DFT results

V2WS2Se4 (P3m1), without spin polarization by rev-vdW-DF2 → DOS near E_F (about ±0.4 eV) 0.540 states/eV per atom, relative energy vs. FM start 34.49 meV per V atom
Ba5Sb2OSe (P4/mmm) by MACE-MPA-0 (machine-learned potential) (remark: without LO-TO splitting) → highest Γ-point phonon frequency 191 cm⁻¹
Mn4V2GeSi (P4/mmm), ordering with P4/mmm symmetry, 100% of pairs unlike by r2SCAN+rVV10 (remark: doubtful) → DOS near E_F (about ±0.4 eV) 0.484 states/eV per atom, spin polarisation near the Fermi level -94.39 %, maximum atom-resolved spin moment 0.926 μ_B
BiSbTe3, nanosheet, uniaxial strain of +4% parallel to the shortest primitive vector by MS2 → CBM effective mass 0.10 m_0
WVB4 (Pmmm) by r2SCAN+SOC → enthalpy of formation -0.41 eV per atom
MnP-type PdGe (Pnma) by optB88-vdW → elastic Debye temperature θ_D 287.4 K; vs measured: Debye temperature = 299 K (orthorhombic MnP-type, ceramic, calorimetric, low-temperature specific heat fit below 6 K)
Ga4In3P6As (Cm) by PET-MAD-S 1.6 (machine-learned potential) → enthalpy of formation -0.43 eV per atom
Zn5Hg2S7 (I-4m2), -3% (001) biaxial strain, out-of-plane dimension fixed by Stillinger-Weber (force field) → E_strained − E_unstrained 20.42 meV/atom, average in-plane stress (tensile positive) -5.573 GPa
Mo3C2 (Cmcm), cell parameters taken from Fe3C2 by HISS (remark: doubtful: it relaxed to a cell whose proportions differ from the given one's by over 8%) → DOS near E_F (about ±0.2 eV) 0.260 states/eV per atom
MoO3-II (P21/m), +3% uniaxial strain along [100], other dimensions held by HSE → calculated E_gap 3.76 eV; vs measured: unstrained MoO3 (Pnma): band gap = 2.8 eV (powder, diffuse reflectance)
Pd2BaAsSb (I4/mmm), shear strain of +2.25% between the [001] and [110] directions by PET-OMAD-S (machine-learned potential) → E_strained − E_unstrained 1.368 meV/atom, τ 0.880 GPa
NbO-type MoN by MS2 → cell volume per atom 11.4 Å3/atom; vs measured: MoN (P63mc): volume = 10.01 Å³/atom (diffraction)